MgHfFe$_4$ (space group F-43m, cubic) by DFT-r2SCAN -> ρ$_{calc}$ 8.29 g/cm³, energy above the lowest-energy combination of other phases 96 meV per atom, cohesive energy per atom 4.49 eV atom⁻¹, density of states at the Fermi energy 1.23 per eV per atom
barium nickel vanadate (space group R-3, rhombohedral) by r2SCAN+U -> enthalpy of formation -2.31 eV atom⁻¹
Magnéli phase trivanadium pentoxide (space group P2/c, monoclinic) by r2SCAN+U -> site magnetic moment (max.) 1.53 μB, saturation magnetic polarisation J$_s$ 0.71 T, min(E$_{non}$-FM) − E$_{FM}$ 9 meV per magnetic atom; vs expt.: ordered moment 0.67 μB (for V, 1.5 K, neutron powder diffraction)
Sr3Ga2P4 (space group C2/c), gap: HSE06, wavelength: 589, thickness: 500 by r2SCAN+rVV10 with independent particles and HSE06's gap, at long wavelengths -> zero-frequency IPA refractive index n(0) 2.87, Δn(ω→0) in the IPA 0.171
NaInS$_2$ (space group P2, monoclinic) by r2SCAN+rVV10 (remark: the crystal is unstable) -> reaction energy for loss of solid sulfur 1.56 eV per S atom
KCr$_2$H$_6$ (space group I4$_1$/amd, tetragonal) by DFT-r2SCAN -> enthalpy of formation -0.15 eV atom⁻¹
Ba$_2$S$_2$O$_7$ (space group Pm, monoclinic) by r2SCANh -> total magnetic moment per atom 0.00 μ_B/atom
Ca$_2$TeI$_2$ (space group P-3m1, trigonal) by r2SCAN+rVV10 -> enthalpy of formation -1.88 eV atom⁻¹